HSE06 hybrid DFT predicts that a free-standing 2D crystal of monoclinic In₄Te₂SeS in Cm, #8 (2-layer) has a calculated minimum direct band gap of 1.405 eV.
DFT-LDA gives a thallium indium disulfide-II(112̄0) slab (film thickness 3.8 Å) a calculated minimum direct band gap of 1.617 eV. In experiments on bulk TlInS2 (monoclinic layered, C2/c), the smallest direct gap is 2.28 eV (300 K, optical measurements).
PBE0@PBE gives Ga2TeSe in Cm a calculated minimum direct band gap of 2.378 eV. Experimentally, GaTe0.5Se0.5 (alloy, monoclinic, C2/m) has a band gap of 1.8 eV (nanostructure, photoluminescence).
GLLB-SC gives InS in C2/m a calculated minimum direct band gap of 2.222 eV. When InS (Pnnm) is measured, the smallest direct gap is 2.45 eV (single crystal, 290 K, electroreflectance).